Computed values

Mg₂AsTe₂ (#194) by PET-OMat-S (machine-learned potential) (remark: doubtful: it includes the strain energy of another functional's geometry) → E_f -0.27 eV/atom
Ti-Ta-Mo-Al compound Ti₂TaMoAl₁₂ (#123) by EAM (force field) (remark: doubtful: it relaxed to a cell whose proportions differ from the given one's by over 8%) → elastic modulus C44 29.35 GPa, Poisson's ratio (Hill) 0.361, longitudinal wave velocity of the polycrystalline aggregate 4.628 km/s, polycrystalline shear wave velocity 2.155 km/s, θD^el 281.7 K
VW₂MoSi₈ (vanadium tungsten molybdenum silicide) (#65) by DFT-PBEsol → E_f -0.51 eV/atom
dwornikite (H₂NiSO₅), under uniaxial strain of +2% in the [001] direction, other dimensions fixed by DFT-PBE (remark: doubtful) → effective mass of electrons 4.67 m₀
Ta-Nb-Ru-Co compound TaNbRu₅Co (#71), -3% [100] uniaxial strain by MACE-MPA-0 (machine-learned potential) → strain energy Es 12.37 meV per atom, stress along the uniaxial loading direction (positive for tension) -9.309 GPa
Cu₃CTe (#47) by r2SCAN+rVV10 → density of states within about 0.2 eV of the Fermi energy 0.667 states/eV per atom
HfZr₂O₆ (hafnium zirconium oxide) (#71) by PET-OMat-S (machine-learned potential) → atomic volume 11.1 Å³ per atom
Cd3MgZn2O6 (P31m), +1% uniaxial strain along [11-20], other dimensions held by DFT-PBEsol → softest optical mode frequency at q = 0 (negative if unstable) 70.52 cm-1
KSrCO₃F (#187), +4.5% [0001] uniaxial strain by HSE06@PBE → calculated minimum vertical band gap 5.844 eV; vs measured: unstrained KSrCO3F (P-6m2): optical gap = 6.36 eV (single crystal, UV transmission cut-off wavelength)
AuGa3 (I4/mmm) by optB86b-vdW (remark: doubtful: it includes the strain energy of another functional's geometry) → E_f -0.02 eV/atom
KNaMn₄O₉ (potassium sodium manganese oxide) (#12) by PBE+U → maximum spin magnetic moment on a single atom 3.300 Bohr magnetons
Sb2S2Te (I4/mmm) by rSCAN (remark: doubtful: it includes the strain energy of another functional's geometry) → E_f -0.01 eV/atom
Ge4S3Se (R-3m) by DFT-PBEsol → D_calc 4.926 g/cm3, mean NN distance 2.688 Å, a 3.815 Å, unit-cell parameter c 37.36 Å, mean Ge-site bond distance (CN = 6) 2.698 Å
SnHg₃Hf₄O₁₂ (tin mercury hafnium oxide) (#204) by MACE-MPA-0 (machine-learned potential) → E_f -2.43 eV/atom
HfTaCN (#156) by DFT-PBEsol → atomic volume 11.2 Å³ per atom
Pb2HfRuO6 (C2/m) by DFT-PBEsol → calculated energy band gap 0.00 eV
RbPb₂PBr₂ (#187), ε_biax = +2% in the (0001) plane, all other strains zero by DFT-PBE → mean NN distance 3.228 Å, min. Br–1NN distance 3.414 Å, largest Br–ligand distance in the first coordination shell 3.427 Å
Cd₄MnTe₅ (cadmium manganese telluride) (#44) by MACE-MPA-0 (machine-learned potential) → compression modulus 35 GPa
NaMgAs (sodium magnesium arsenide) (#129), under uniaxial strain of -1.5% in the [100] direction, other dimensions fixed by DFT-r2SCAN → total (electronic + ionic) dielectric constant 15.0
CoCu3 (P-6m2) by WC → density of states within about 0.2 eV of the Fermi energy 0.621 states/eV per atom, average vF 4.411 10⁵ m/s, spin polarization near the Fermi level -44.58 %, maximum spin magnetic moment on a single atom 1.531 Bohr magnetons
MgSiO₃ (#8), under 5 GPa by DFT-PBEsol → atomic volume 9.5 Å³ per atom; vs measured: MgSiO3 (Pbca) at ambient pressure: volume = 10.39 Å³/atom (diffraction)
Ni-Au-Sn compound Ni₃Au₃Sn₂ (#166) by DFT-r2SCAN → atomic volume 16.2 Å³ per atom
In-Ga compound In₂Ga (#189) by rSCAN → atomic volume 23.8 Å³ per atom
KCu₃O₂ (potassium copper oxide) (#166) by DFT-PBEsol → atomic volume 16.3 Å³ per atom